Cd2SiGePAs3 (space group P1) | LDA | volume: 23.1 Å³/atom
TiGeO4 (space group I-4m2) | HSE06 | theoretical smallest direct gap: 4.192 eV
CaGe2O5 (space group P-1), Mo substituting for Ge (site 2 of 3), 1 in 12 | PBEsol | net spin moment of the cell: 2 μB | largest spin moment on one atom: 1.085 μB
(110) ZrMnSrN3 surface (space group P21/m), d_slab = 9.0 Å | PBEsol+DMFT | largest lasting moment of a d shell in the paramagnet: 2.101 μB | largest instantaneous moment of a d shell: 2.704 μB
Ga4V2Sc (space group I4/mmm) | r2SCAN | formation energy: -0.48 eV/atom
AuPd5As (space group P4/mmm), V_Au (q = 0) center, 28-atom cell, chemical potentials of the pure elements | r2SCAN | formation energy: 1.74 eV
RuPdAs (space group F-43m) | PBEsol | bulk modulus: 201 GPa
Pb2O3 (lead sesquioxide) (space group P21/c) | HSE06 | theoretical smallest direct gap: 2.276 eV
(110) AuLaBa2 surface (space group P4mm), d_slab = 5.5 Å | HSEsol+SOC | theoretical band gap: 0.00 eV
Zr3N2 (space group R-3c), Zr_i (q = 0) center, 30-atom supercell | r2SCAN | largest shift of a host atom: 2.254 Å
(010) MgSiPAs surface (space group Cc), d_slab = 16.5 Å | mTASK | ionization energy: 5.51 eV
SrMg5Zn2 (space group Immm) | PBEsol | density of states within about 0.4 eV of the Fermi level: 0.463 states/eV per atom
Sc2CuAl (space group P4/mmm), neutral Cu vacancy, 32-atom cell | HSE12s | density of states within about 0.4 eV of the Fermi level: 0.546 states/eV per atom
(101) Co5BSi2 surface (space group I4/mcm), d_slab = 3.8 Å | r2SCAN | surface energy: 2.08 J/m2
Ga2CuRh4Mn (space group P4/mmm) | PBEsol (remark: not the ground state) | density of states within about 0.4 eV of the Fermi level: 0.714 states/eV per atom | spin polarisation near the Fermi level: 34.09 % | largest spin moment on one atom: 3.309 μB
ErSeO3Cl (space group Pnma) | SevenNet-l3i5 (machine-learned potential) | volume: 18.9 Å³/atom; vs measured: volume 17.99 Å³/atom (diffraction)
Ti2MnRh2CuGa2 (space group P-4m2), neutral Mn-on-Ga antisite, 32-atom cell | BEEF-vdW | density of states within about 0.4 eV of the Fermi level: 0.485 states/eV per atom | spin polarisation near the Fermi level: 4.72 % | net spin moment of the cell: 4.137 μB | largest spin moment on one atom: 3.520 μB
CaTeO4 (calcium tellurate) (space group P2/c), Sb_Ca center, 1/8 substitution | r2SCAN | theoretical widest gap near the Fermi level: 1.703 eV | theoretical gap between filled and empty levels: 0.000 eV
A15 W3Si (space group Pm-3n), V_Si (q = 0) center, 32-site supercell, μ_Si at the Si-rich limit | HSE06 (remark: doubtful: it includes the strain energy of another functional's geometry) | formation energy: 3.14 eV
AgAu4Pt (space group Cmmm), Pt_Ag (q = 0) center, 36-atom supercell | r2SCAN | density of states within about 0.4 eV of the Fermi level: 0.303 states/eV per atom
(110) GaCoRhFe surface (space group F-43m), d_slab = 6.2 Å | r2SCAN | work function: 4.66 eV
CoZrGe (space group Pnma) | r2SCAN+rVV10 | formation energy: -0.70 eV/atom
GaIn4PAs4 (space group Cm) | HSE06 | formation energy: -0.37 eV/atom
Sn3TaSSe7 (space group Pm) | r2SCAN+rVV10 | density of states within about 0.4 eV of the Fermi level: 0.185 states/eV per atom